DFT results

Nb7Pd14PtAu5 (space group Cm) was studied in r²SCAN, where its G-modulus equals 56 GPa and its modulus of elasticity equals 154 GPa.
Within r²SCAN, Gd3Si6N11 (space group P4bm) is found to have a cell volume per atom of 12 Å^3/atom.
BaGdO2F (space group Imma) was studied in r²SCAN (remark: the magnetic order is undecided), where its magnetic moment equals 0.0 Bohr magnetons per atom.
Within r2SCAN+U, orthorhombic calcium titanium oxide is found to have a G-modulus of 113 GPa and a modulus of elasticity of 282 GPa. Experimentally, it has a shear modulus of 106 GPa (ultrasonic interferometry).
LaNi (space group No. 63) was studied in r²SCAN, where its incompressibility equals 54 GPa.
Sc2RhTe6 (space group No. 162) was studied in r2SCAN+D4, where its ρ_calc equals 6.10 g cm⁻³, its energy above the lowest-energy combination of other phases equals 179 meV/atom and its density of states at the Fermi level equals 0.52 per eV per atom.
Within r²SCAN, HfFe6Si4P2 (space group No. 71) is found to have a ρ_calc of 7.21 g cm⁻³, a crystal binding energy relative to isolated atoms of 4.91 eV atom⁻¹ and a density of states at the Fermi level of 0.397 per eV per atom.
The (10-12) surface plane of Hf2In (space group No. 194) was studied in r²SCAN, where its workfunction equals 4.0 eV.
Mn4ZnC2 (space group No. 62) was studied in r²SCAN, where its incompressibility equals 174 GPa.
Within r²SCAN, ScZr3C4 (space group I4/mmm) is found to have a ρ_calc of 5.86 g cm⁻³, an energy above the lowest-energy combination of other phases of 52 meV/atom, a crystal binding energy relative to isolated atoms of 7.29 eV atom⁻¹ and a density of states at the Fermi level of 0.28 per eV per atom.
MoHg7As6P7 (space group No. 146) was studied in r2SCAN+rVV10, where its E_f equals 0.1 eV atom⁻¹.
The (110) surface plane of Ag2Cd2AlV3O12 (space group No. 9) was studied in GGA-PBEsol (remark: may be polar), where its E_surf equals 0.7 J/m².